Simulation summary

Task: estimate the GGA-PBEsol result for AlFeLi$_2$O$_4$ (Pmn2$_1$).
Answer: maximum local spin moment 3.887 μB

Q: What does LDA+U give for InNiO$_6$Sc$_2$ (R3)?
A: The maximum local spin moment is 2.132 μB.

Q: What does r2SCAN+D3(BJ) give for LuVBiO (Pmma)?
A: The maximum local spin moment is 2.162 μB.

Task: estimate the DFT-LDA result for cesium hexafluororhenate(IV) (P$\bar{3}$m1).
Answer: maximum local spin moment 2.417 μB

Q: What does TASK give for CoF$_6$Sr (R$\bar{3}$m)?
A: The maximum local spin moment is 3.550 μB.

Q: What does HSE give for Ba$_2$O$_6$RuZn (I4/mmm) (at the lattice parameters of Sr$_2$RuZnO$_6$)?
A: The maximum local spin moment is 1.103 μB.

Task: estimate the MVS result for C$_4$H$_8$CuN$_2$O$_4$ (P2$_1$/c) (at 4 gigapascals).
Answer: maximum local spin moment 0.610 μB

Task: estimate the HSE03 result for AuMo$_2$Se$_4$ (Fd$\bar{3}$m) (at the lattice parameters of Cr$_2$AuSe$_4$).
Answer: maximum local spin moment 2.371 μB

Q: What does MGGAC give for MoBiF6 (R-3)?
A: The maximum local spin moment is 2.612 μB.

Task: estimate the HISS result for Mn$_2$MoN (R3m) (+2% (11$\bar{2}$0) biaxial strain).
Answer: maximum local spin moment 3.239 μB

Q: What does GGA-PBEsol give for CoPbS$_2$ (P4/nmm) (AFM, alternating (100) planes) (remark: doubtful)?
A: The maximum local spin moment is 0.000 μB.

Q: What does LDA+U give for F$_5$SnV (Immm) (AFM, alternating (110) planes)?
A: The maximum local spin moment is 1.837 μB.

Task: estimate the HSE06+D3(BJ) result for europium(III) oxyiodide (P4/nmm).
Answer: maximum local spin moment 5.910 μB

Task: estimate the HSE result for CrPtF6 (P-31c).
Answer: maximum local spin moment 2.812 μB

Task: estimate the GGA-PBEsol result for O$_3$VY (Pm$\bar{3}$m) (remark: doubtful).
Answer: maximum local spin moment 0.371 μB
Experimentally, O3VY (phase not stated) has an ordered moment of 1 μB (for V, C-type phase between 77 and 116 K, noncollinear, neutron scattering).

Task: estimate the GGA-PBEsol result for BaK$_2$MnO$_8$V$_2$ (P$\bar{3}$m1) (+2% biaxial strain parallel to (11$\bar{2}$0), zero out-of-plane strain).
Answer: maximum local spin moment 4.004 μB, strain energy 5.029 meV/atom and mean in-plane normal stress in the tension-positive convention 3.051 GPa

Task: estimate the LDA+U result for F$_{34}$Fe$_7$Sn$_7$ (C2/m) (at the lattice parameters of Fe$_7$Pb$_7$F$_{34}$).
Answer: maximum local spin moment 4.254 μB

Task: estimate the GGA-PBEsol result for MnO$_8$Sn$_2$Ta (Cmm2).
Answer: maximum local spin moment 3.341 μB and relative energy E$_{rel}$ (reference: Cmmm ordering) 9.946 meV/atom

Q: What does r²SCAN give for copper(II) hexafluorozirconate (P2$_1$/c)?
A: The maximum local spin moment is 0.789 μB.

Q: What does HSE give for CrF$_6$K (R$\bar{3}$) (all spins aligned parallel)?
A: The maximum local spin moment is 0.859 μB.

Task: estimate the PBEsol+U result for wurtz-stannite Cu$_2$FeS$_4$Si (90° spin-spiral state).
Answer: maximum local spin moment 3.301 μB
In experiments on Cu2FeS4Si (Pmn21), the ordered moment is 2.9 μB (for Fe, give or take 0.1, at 2 K, by neutron diffraction, on a powder).

Task: estimate the r²SCAN result for wolframite-type nickel(II) molybdate (at 5 gigapascals).
Answer: maximum local spin moment 1.621 μB
Measurements on NiMoO4 (C2/m) at ambient pressure find an ordered moment of 1.62 μB (for Ni, 1.5 K, neutron powder diffraction).

Task: estimate the PBEsol+SOC result for C16Co2F24Se8 (P-1) (on the lattice of C16Co2F24S8).
Answer: maximum local spin moment 0.014 μB

Q: What does PBEsol+SOC give for CrCu$_2$GaO$_4$ (P$\bar{3}$m1) (all spins aligned parallel)?
A: The maximum local spin moment is 2.814 μB and the largest magnitude of the atomic orbital moment μ$_L$ is 0.030 μB.

Task: estimate the DFT-LDA result for InU (P4/mmm) (remark: doubtful).
Answer: maximum local spin moment 1.171 μB

Q: What does LDA+U give for CuS2O7 (P-1)?
A: The maximum local spin moment is 0.712 μB.

Task: estimate the HSE result for ClEu$_2$H$_3$ (P$\bar{3}$m1).
Answer: maximum local spin moment 6.713 μB

Q: What does B3LYP give for FeO$_6$RuSr (P312)?
A: The maximum local spin moment is 2.592 μB.

Q: What does HSE give for Ti5Cr3C2N2 (C2) (on the lattice of Ti5Mo3C2N2) (remark: doubtful)?
A: The maximum local spin moment is 2.873 μB.

Q: What does HSE give for F$_6$NiRh (P312)?
A: The maximum local spin moment is 1.794 μB.

Task: estimate the vdW-DF2 result for CrO$_3$Si (Pmma) (up-up-down spin configuration).
Answer: maximum local spin moment 3.533 μB and magnetic energy difference ΔE vs. the FM-start calculation -88.08 meV per Cr atom

Task: estimate the HSE result for CmCl3 (P63/m) (+1.2% shear strain between [11-20] and [1-100]).
Answer: maximum local spin moment 6.782 μB